First-principles data

In the lab, SnS1.25Se0.75 (alloy, P-3m1) at ambient pressure shows an optical gap of 1.71 eV (300 K, piezoreflectance). With r²SCAN+rVV10, we obtain for monoclinic ordered SnS1.25Se0.75 in #8 (at 1 GPa) a calculated bandgap of 0.81 eV. In experiments on GaN (F-43m), the band gap is 3.27 eV (sphalerite). Calculations on zinc-blende GaN in F-43m with optB88-vdW yield a calculated bandgap of 1.41 eV. Calculations on MgGeO2 in C2/m with HSE06@PBE yield a calculated bandgap of 3.40 eV. With WC, we obtain for tetragonal ZnCu2Ni in #123 a calculated bandgap of 0.00 eV.